Simulation summary

* erniggliite (Tl2As2SnS6), point defect S_{Tl}[0], 33-atom cell: GGA-PBE calculated widest DOS gap near the Fermi level EF 0.296 eV, calculated ε(lowest unoccupied) − ε(highest occupied) 0.257 eV [experimental value: undoped Tl2As2SnS6 (P-3): band gap = 1.68 eV (powder, diffuse reflectance)]
* triclinic Ga3Al2As5 (P1, triclinic): optB86b-vdW calculated widest DOS gap near the Fermi level EF 0.694 eV, calculated ε(lowest unoccupied) − ε(highest occupied) 0.694 eV [experimental value: Al0.40Ga0.60As (alloy, F-43m): band gap = 1.92 eV (film, 296 K, band-edge photoluminescence peak energy, composition by AES)]
* monoclinic TlInP2S7 (C2, monoclinic), point defect Ge_{P}, 16.7% Ge: GGA-PBEsol calculated widest DOS gap near the Fermi level EF 1.623 eV, calculated ε(lowest unoccupied) − ε(highest occupied) 0.000 eV
* GeSiN2O (P21), S substituting for N (next to 1 Ge and 2 Si), 8.33% S: PBE+rVV10L calculated widest DOS gap near the Fermi level EF 1.890 eV, calculated ε(lowest unoccupied) − ε(highest occupied) 0.519 eV
* tetragonal Li4NF (I4_1/a, tetragonal), point defect V_{F}[0], 24-atom cell: r²SCAN (remark: doubtful) calculated widest DOS gap near the Fermi level EF 0.466 eV
* monoclinic InGa2Al3N6 (Cm, monoclinic), point defect O_{N} (next to 1 Al, 1 Ga and 2 In), 1 in 18: DFT-LDA calculated widest DOS gap near the Fermi level EF 1.943 eV, calculated ε(lowest unoccupied) − ε(highest occupied) 0.000 eV
* tetragonal SnSiC2 (P-4m2, tetragonal), point defect N_{C}, 25% N: GGA-PBE calculated widest DOS gap near the Fermi level EF 0.750 eV, calculated ε(lowest unoccupied) − ε(highest occupied) 0.000 eV
* tetragonal In3P2As (I-4m2, tetragonal), point defect O_{i}[0], 30-atom cell: HSE06@PBE calculated widest DOS gap near the Fermi level EF 0.752 eV, calculated ε(lowest unoccupied) − ε(highest occupied) 0.752 eV
* monoclinic Ge4SSe7 (C2, monoclinic): HSE06@PBE calculated widest DOS gap near the Fermi level EF 2.590 eV, calculated ε(lowest unoccupied) − ε(highest occupied) 2.590 eV
* Bi5SbTe9, sheet: GGA-PBEsol calculated widest DOS gap near the Fermi level EF 0.827 eV, calculated ε(lowest unoccupied) − ε(highest occupied) 0.827 eV
* trigonal GeSi7C8 (P3m1, trigonal), point defect P_{Si} (site 7 of 7), 4.76% P: GFN1-xTB (tight binding) calculated widest DOS gap near the Fermi level EF 2.388 eV, calculated ε(lowest unoccupied) − ε(highest occupied) 0.000 eV
* SnGeSi2O8 (Cmm2): PBE0 calculated widest DOS gap near the Fermi level EF 5.127 eV, calculated ε(lowest unoccupied) − ε(highest occupied) 5.127 eV